Computed values

DFT (r2SCAN) predicts that monoclinic Cu2F15Sc3 in P2/m has a net magnetic moment of 0.00 μB/atom.
DFT (r2SCAN) gives orthorhombic BaIrSm in Pbcm (remark: 4f moments left out) a net magnetic moment of 0.00 μB/atom.
r²SCAN+U+rVV10 gives tetragonal CrO4Sb in I41md a net magnetic moment of 0.00 μB/atom.
r²SCAN+rVV10 predicts that cubic CoI3Rb in Pm-3m has a net magnetic moment of 0.00 μB/atom.
DFT (r2SCAN) predicts that monoclinic CuFeNa2O4 in P21/m has a net magnetic moment of 0.00 μB/atom.
r²SCAN+rVV10 gives Mn5Br4Cl8 in P1 a net magnetic moment of 0.76 μB/atom.
DFT (r2SCAN) gives orthorhombic CdGeN2 in Pca21 a net magnetic moment of 0.00 μB/atom.
DFT (r2SCAN) predicts that KCrSe2 in R-3m (remark: the magnetic order is undecided) has a net magnetic moment of 0.75 μB/atom. As measured, it has a saturation moment per atom of 0.6825 μB (in a saturating field, 2 K, vibrating-sample magnetometry).
DFT (r2SCAN) gives double perovskite Ca2FeO6Os in P21/c a net magnetic moment of 0.00 μB/atom.
DFT (r2SCAN) predicts that TiV2O5 in C2/c has a net magnetic moment of 0.00 μB/atom.
r²SCAN+rVV10 predicts that BiScO3 in R3c has a net magnetic moment of 0.00 μB/atom.
DFT (r2SCAN) gives orthorhombic NiOs2Ta in Pnma a net magnetic moment of 0.00 μB/atom.
DFT-PBE gives tetragonal Ga3Ti5 in I4/mcm a net magnetic moment of 0.29 μB/atom.
r²SCAN+rVV10 predicts that hexagonal LuS6TlZr2 in P63/mcm has a net magnetic moment of 0.00 μB/atom.
DFT (r2SCAN) predicts that TlVF6 in R-3 has a net magnetic moment of 0.00 μB/atom.
DFT-PBE gives orthorhombic IrLaS3 in Pnma a net magnetic moment of 0.00 μB/atom.
r²SCAN+rVV10 predicts that Ag2SnBr2F4 in I4/mmm has a net magnetic moment of 0.00 μB/atom.
hybrid DFT (HSE06) gives RbWF7 in R3m a net magnetic moment of 0.00 μB/atom.
DFT (r2SCAN) predicts that 3R-Fe2Ga2S5 has a net magnetic moment of 0.00 μB/atom.
DFT (r2SCAN) predicts that hexagonal F6LuTl in P-6m2 has a net magnetic moment of 0.00 μB/atom.
DFT (r2SCAN) predicts that Ruddlesden-Popper Co2O7Sr3 (remark: the magnetic order is undecided) has a net magnetic moment of 0.00 μB/atom.
r²SCAN+U gives cubic Cr2O5 in I213 a net magnetic moment of 0.29 μB/atom.
DFT (r2SCAN) predicts that Sc3Os3Cu2Be in Imm2 has a net magnetic moment of 0.00 μB/atom.
r²SCAN+U+rVV10 predicts that VF4 in Fdd2 has a net magnetic moment of 0.20 μB/atom.